Simulation summary

crystal & space group & system & method & remark & result & observed \\
\hline
litharge (plumbous oxide) & - & -2% uniaxial strain along [100] & r2SCAN+rVV10 & - & lattice constant c 5.013 Å; density 9.347 g/cm³; mean distance to the nearest neighbour 2.303 Å; shortest distance from Pb to its first shell of neighbours 2.303 Å; longest distance from Pb to its first shell of neighbours 2.328 Å; mean transverse strain 1.016 % & unstrained PbO (red, tetragonal, P4/nmm): c = 5 Å (X-ray diffraction), density 9.28 g/cm³ (293 K) \\
PbPtN & P4$_{2}$/mmc & - & r²SCAN & doubtful: two programs disagree under PBEsol & lattice constant c 8.225 Å; mean distance from the Pb site to its 4 nearest neighbours 2.785 Å & - \\
tetragonal lithium aluminum selenide & I4̄2d, #122 & -0.8% uniaxial strain parallel to [100] & HSE06 & - & lattice constant c 10.81 Å; density 3.452 g/cm³; mean distance to the nearest neighbour 2.432 Å; shortest distance from Li to its first shell of neighbours 2.549 Å; longest distance from Li to its first shell of neighbours 2.551 Å; mean transverse strain 0.267 % & - \\
thiourea (CH4N2S) & Pnma & +2.4% uniaxial strain along [001] & HSE06+D3 & doubtful: the cell may not be fully relaxed & lattice constant c 5.613 Å; mean transverse strain -0.238 % & CH4N2S (Pnma): a = 7.657, b = 8.588, c = 5.485 Å (diffraction, on the paper's own axes) \\
Au4Cu3In & I4/mmm & +0.8% uniaxial strain along [100] & r²SCAN & - & lattice constant c 14.34 Å; density 14.41 g/cm³; mean distance to the nearest neighbour 2.710 Å; shortest distance from In to its first shell of neighbours 2.841 Å; longest distance from In to its first shell of neighbours 2.963 Å; mean transverse strain -0.401 % & - \\
Ba3Be3As2PH3 & R3 & +2.4% biaxial strain in the (10-10) plane & HSE06 & - & lattice constant c 15.29 Å; density 4.645 g/cm³; mean distance to the nearest neighbour 1.946 Å; shortest distance from H to its first shell of neighbours 1.463 Å; longest distance from H to its first shell of neighbours 1.464 Å; strain normal to the (10-10) plane -1.084 % & - \\
PbHgSe$_{2}$ & Pmc2$_{1}$ & - & HSE06 & doubtful: two programs disagree under PBEsol & lattice constant c 6.752 Å & - \\
C$_{7}$H$_{6}$ClNO$_{4}$S & P$\bar{1}$ & -1.5% uniaxial strain along [001] & rVV10 & - & lattice constant c 8.504 Å; mean distance to the nearest neighbour 1.248 Å; shortest distance from H to its first shell of neighbours 1.088 Å; longest distance from H to its first shell of neighbours 1.099 Å & C7H6ClNO4S (P-1): a = 6.975, b = 8.231, c = 8.789 Å (298 K, on the paper's own axes) \\
Pt3Tl2SeS & R3m & - & PBEsol & doubtful & lattice constant c 14.40 Å & - \\
WInO$_{4}$ & P$\bar{3}$m1 & -1% biaxial strain in the (10-10) plane & HSE06 & - & lattice constant c 7.495 Å; density 5.359 g/cm³; mean distance to the nearest neighbour 1.897 Å; shortest distance from W to its first shell of neighbours 1.736 Å; longest distance from W to its first shell of neighbours 1.792 Å; strain normal to the (10-10) plane 0.662 % & - \\
AgCuAu$_{3}$Sn$_{3}$ & P3m1 & -3% biaxial strain in the (10-10) plane & r²SCAN & - & lattice constant c 10.63 Å; density 11.08 g/cm³; mean distance to the nearest neighbour 2.683 Å; shortest distance from Ag to its first shell of neighbours 2.807 Å; longest distance from Ag to its first shell of neighbours 2.826 Å; strain normal to the (10-10) plane 5.011 % & - \\
ZrS (zirconium monosulfide) & P4/nmm & -1% uniaxial strain along [100] & r²SCAN & - & lattice constant c 5.571 Å; density 5.693 g/cm³; mean distance to the nearest neighbour 2.620 Å; shortest distance from Zr to its first shell of neighbours 2.620 Å; longest distance from Zr to its first shell of neighbours 2.877 Å; mean transverse strain 0.443 % & unstrained ZrS (tetragonal, P4/nmm): a = 3.55, c = 6.31 Å \\
Pb$_{4}$SnS$_{4}$Te & I4mm & +0.5% uniaxial strain along [100] & r²SCAN & - & lattice constant c 31.91 Å; density 6.913 g/cm³; mean distance to the nearest neighbour 2.830 Å; shortest distance from Te to its first shell of neighbours 3.148 Å; longest distance from Te to its first shell of neighbours 3.204 Å; mean transverse strain -0.177 % & - \\
CaLa$_{2}$Ag$_{6}$ & P6/mmm & -1.6% uniaxial strain along [11-20] & r²SCAN & - & lattice constant c 3.749 Å; density 7.284 g/cm³; mean distance to the nearest neighbour 2.911 Å; shortest distance from Ca to its first shell of neighbours 3.270 Å; longest distance from Ca to its first shell of neighbours 3.749 Å; mean transverse strain 0.772 % & - \\
Sr$_{4}$Sn$_{3}$O$_{10}$ & I4/mmm & +0.8% biaxial strain in the (100) plane & r²SCAN & - & lattice constant c 29.07 Å; density 5.957 g/cm³; mean distance to the nearest neighbour 2.184 Å; shortest distance from O to its first shell of neighbours 2.026 Å; longest distance from O to its first shell of neighbours 2.063 Å; strain normal to the (100) plane -0.426 % & - \\
NaHTe & P4/nmm & - & HSE06+D3 & doubtful: two programs disagree under rev-vdW-DF2 & lattice constant c 4.519 Å & - \\
Ga3Al3As2Sb4 & P3m1 & -2.4% biaxial strain in the (10-10) plane & r²SCAN & - & lattice constant c 20.48 Å; density 4.874 g/cm³; mean distance to the nearest neighbour 2.533 Å; shortest distance from As to its first shell of neighbours 2.431 Å; longest distance from As to its first shell of neighbours 2.566 Å; strain normal to the (10-10) plane 1.581 % & - \\
MAX-phase Ta$_{2}$GaC & - & +2.25% uniaxial strain along [1-100] & r²SCAN & - & lattice constant c 13.43 Å; density 12.84 g/cm³; mean distance to the nearest neighbour 2.334 Å; shortest distance from C to its first shell of neighbours 2.178 Å; longest distance from C to its first shell of neighbours 2.197 Å; mean transverse strain -0.614 % & unstrained Ta2GaC (P63/mmc): a = 3.104, c = 13.57 Å (cell quoted from ICSD 617926), density 13.05 g/cm³ (theoretical density from lattice parameters) \\
4H-metallic silver & P6$_{3}$/mmc & -2% uniaxial strain along [0001] & r²SCAN & doubtful: the k-mesh, or the interpolation on it, may be too coarse & lattice constant c 9.381 Å; mean distance to the nearest neighbour 2.885 Å; shortest distance from Ag to its first shell of neighbours 2.885 Å; longest distance from Ag to its first shell of neighbours 2.911 Å & unstrained Ag (P63/mmc): a = 2.886, c = 10 Å (diffraction) \\
chalcopyrite zinc germanium diarsenide & - & +1.6% uniaxial strain along [100] & HSE06 & - & lattice constant c 11.15 Å; density 5.228 g/cm³; mean distance to the nearest neighbour 2.450 Å; shortest distance from As to its first shell of neighbours 2.441 Å; longest distance from As to its first shell of neighbours 2.474 Å; mean transverse strain -0.482 % & unstrained ZnGeAs2 (chalcopyrite, I-42d): a = 5.67, c = 11.14 Å, density 5.32 g/cm³ \\
HfPd$_{2}$In & P4/mmm & +1.5% uniaxial strain along [100] & r²SCAN & - & lattice constant c 6.365 Å; density 11.57 g/cm³; mean distance to the nearest neighbour 2.834 Å; shortest distance from In to its first shell of neighbours 2.948 Å; longest distance from In to its first shell of neighbours 3.417 Å; mean transverse strain -0.596 % & - \\
YZnSn$_{2}$ & P4/nmm & +1.2% uniaxial strain along [100] & r²SCAN & - & lattice constant c 9.851 Å; density 6.959 g/cm³; mean distance to the nearest neighbour 2.953 Å; shortest distance from Zn to its first shell of neighbours 2.787 Å; longest distance from Zn to its first shell of neighbours 3.297 Å; mean transverse strain -0.362 % & - \\
CsClF2 & P63/mmc & - & HSE06 & doubtful: two programs disagree under PBEsol & lattice constant c 11.70 Å & - \\
ScPd6Sb & P4/mmm & +2.4% biaxial strain in the (100) plane & r²SCAN & - & lattice constant c 4.124 Å; density 10.17 g/cm³; mean distance to the nearest neighbour 2.751 Å; shortest distance from Sb to its first shell of neighbours 2.765 Å; longest distance from Sb to its first shell of neighbours 2.891 Å; strain normal to the (100) plane -1.787 % & - \\
YPdAl$_{5}$ & P4/mmm & -1% uniaxial strain along [100] & r²SCAN & - & lattice constant c 6.894 Å; density 4.332 g/cm³; mean distance to the nearest neighbour 2.668 Å; shortest distance from Y to its first shell of neighbours 2.965 Å; longest distance from Y to its first shell of neighbours 3.030 Å; mean transverse strain 0.157 % & - \\
LiIn2BiSe2 & I-4m2 & - & r²SCAN & doubtful: two programs disagree under PBEsol & lattice constant c 18.17 Å & - \\
chalcopyrite copper aluminum selenide & I$\bar{4}$2d & -1.5% biaxial strain in the (100) plane & HSE06 & - & lattice constant c 10.87 Å; density 4.780 g/cm³; mean distance to the nearest neighbour 2.401 Å; shortest distance from Al to its first shell of neighbours 2.389 Å; longest distance from Al to its first shell of neighbours 2.391 Å; strain normal to the (100) plane 1.727 % & unstrained CuAlSe2 (I-42d): a = 5.602, c = 10.944 Å; unstrained CuAlSe2 (chalcopyrite, I-42d): density 4.7 g/cm³ \\
Ba$_{6}$Ni$_{5}$O$_{15}$ & R32 & -1% biaxial strain in the (10-10) plane & r²SCAN & - & lattice constant c 12.61 Å; density 6.293 g/cm³; mean distance to the nearest neighbour 2.027 Å; shortest distance from Ni to its first shell of neighbours 1.828 Å; longest distance from Ni to its first shell of neighbours 2.142 Å; strain normal to the (10-10) plane 0.818 % & unstrained Ba6Ni5O15 (R32): a = 9.889, c = 12.867 Å \\
MgZn$_{4}$SSe$_{4}$ & R3m & +0.75% biaxial strain in the (10-10) plane & r²SCAN & - & lattice constant c 49.56 Å; density 4.592 g/cm³; mean distance to the nearest neighbour 2.433 Å; shortest distance from Se to its first shell of neighbours 2.454 Å; longest distance from Se to its first shell of neighbours 2.587 Å; strain normal to the (10-10) plane -0.622 % & - \\
Au$_{6}$Pt$_{5}$ & Immm & - & r²SCAN & doubtful & lattice constant c 11.85 Å & - \\
hcp aluminium & P6$_{3}$/mmc & +0.8% uniaxial strain along [0001] & r²SCAN & - & lattice constant c 4.668 Å; density 2.790 g/cm³ & unstrained Al (fcc, Fm-3m): density 2.7 g/cm³ \\
Ta$_{8}$Ru & I4/mmm & +1.5% biaxial strain in the (100) plane & r²SCAN & - & lattice constant c 3.297 Å; density 16.12 g/cm³; mean distance to the nearest neighbour 2.823 Å; shortest distance from Ta to its first shell of neighbours 2.805 Å; longest distance from Ta to its first shell of neighbours 3.372 Å; strain normal to the (100) plane -1.651 % & - \\